Ni6AlTe2 (space group Cm), neutral Al vacancy, 36-atom cell, from the pure elements | N12 (remark: doubtful: it includes the strain energy of another functional's geometry) | formation energy 4.2 eV
iron indium gallium boride Fe₆InGaB (space group P6̄) | DFT (LDA) | energy of mixing from Fe6Ga2B and Fe6In2B in the P-62m structure 21.32 meV/atom
strontium copper arsenide SrCu₂As₂ (space group P4/nmm), (100) surface plane, 8.5 Å film | HSE12s (remark: doubtful: it includes the strain energy of another functional's geometry) | surface energy 0.8 J/m2
intermetallic CaMg₈Y₃ (space group P3m1), neutral vacant Y site (next to 12 Mg and 4 Y), 36-atom cell | DFT (LDA) | density of states within about 0.4 eV of the Fermi level 0.978 states/eV per atom
WMo3 (space group P2/m), neutral W vacancy, 32-atom cell | hybrid DFT (HSE06) | density of states within about 0.4 eV of the Fermi level 0.442 states/eV per atom
Ti4AlSb (space group C2/m), (110) surface, 6.8 Å film | DFT (r2SCAN) | surface energy 2.0 J/m2
intermetallic Co₄PtNi (space group P6/mmm), neutral vacant Pt site, 36-atom cell | DFT (r2SCAN) | density of states within about 0.4 eV of the Fermi level 0.779 states/eV per atom | spin polarisation near the Fermi level -67.66 % | largest spin moment on one atom 2.114 μB
PdAu (space group Pmma), (100) surface, 11.7 Å film | hybrid DFT (HSE06) | density of states within about 0.2 eV of the Fermi level 0.413 states/eV per atom
CaMgRu2O6 (space group P312) | MACE-MPA-0 (machine-learned potential) (remark: not the ground state) | shear modulus (Hill average) 40.84 GPa | Young's modulus (Hill average) 109.1 GPa | highest zone-centre vibration of the computed cell 616.3 cm⁻¹ | energy of mixing from CaRuO3 and MgRuO3 in the P6322 structure 10.58 meV/atom | Poisson's ratio (Hill average) 0.336 | longitudinal speed of sound in a polycrystal 5.859 km/s
niobium molybdenum selenide NbMoSe₄, 2D slab | DFT (r2SCAN) | lattice constant a 3.413 Å | lattice constant b 5.910 Å | height between the outermost atoms 3.341 Å
rubidium mercury bromide RbHgBr₃ (space group C2/m), (001) surface plane, 5.1 Å film | hybrid DFT (HSE06) | mean distance to the nearest neighbour 2.771 Å | distance between the film's outermost nuclei 3.232 Å | shortest distance between two atoms 2.553 Å
silver mercury aluminum selenide AgHg₂AlSe₄ (space group I4̄2m), (100) surface plane, 6.0 Å film | hybrid DFT (HSE06) | calculated smallest direct gap 2.783 eV
hafnium molybdenum silicide Hf₂Mo₃Si₄ (space group P2₁/c) | DFT (r2SCAN) | lattice constant a 6.682 Å | lattice constant b 6.708 Å | lattice constant c 6.542 Å | density 9.082 g/cm³ | mean distance to the nearest neighbour 2.523 Å | β of the conventional cell 109.2 °
AlB₇Sb₈ (space group Imm2) | HSEsol | hole mass (harmonic mean over directions) 0.254 m_e
silver bismuth oxide Ag₂BiO₃ (space group Pnn2), Zn replacing Ag (3-fold site), 1 in 8 | hybrid DFT (HSE06) | calculated widest gap near the Fermi level 1.294 eV | calculated gap between filled and empty levels 0.660 eV | net spin moment of the cell 1 μB | largest spin moment on one atom 0.177 μB [observed: undoped Ag2BiO3 (orthorhombic Pnn2): band gap = 1.25 eV (ceramic, spectroscopic ellipsometry)]
Y2Se2Te (space group Immm), P substituting for Te, 1 in 7 | DFT-PBEsol | substitution energy 1.8 eV
HfZr2VTe8 (space group P2/m) | r2SCAN+D3(BJ) | lattice constant a 6.815 Å | lattice constant b 3.906 Å | lattice constant c 13.24 Å
K4IrO4 (space group C2/m) | DFT (r2SCAN) | largest spin moment on one atom 1.361 μB
strontium yttrium copper oxide Sr₂YCu₃O₆, (101) thin film, about 11 Å thick (on the ordered crystal's own axes), with Ag for the outermost Cu | hybrid DFT (HSE06) (remark: doubtful) | density of states within about 0.2 eV of the Fermi level 0.141 states/eV per atom
titanium tungsten oxide TiW₇O₁₆ (space group P1) | DFT-PBEsol | volume 10 Å³/atom
intermetallic MnFe₃Co (space group Imm2) | PBEsol+DMFT | largest lasting moment of a d shell in the paramagnet 0.816 μB | largest instantaneous moment of a d shell 2.203 μB | mass enhancement of the quasiparticles 1.960
monoclinic Na₃AlF₆, neutral vacant F site (site 3 of 3), 40-atom cell | DFT (r2SCAN) | calculated widest gap near the Fermi level 5.574 eV | calculated gap between filled and empty levels 1.361 eV
barium titanium vanadium oxide BaTiV₂O₈ (space group C2/m), (110) surface plane, 14.1 Å film | DFT (LDA) | electron affinity 4.3 eV
Rb₃NbSe₃Te (space group R3m) | evGW@r2SCAN | calculated widest gap near the Fermi level 3.909 eV | calculated gap between filled and empty levels 3.909 eV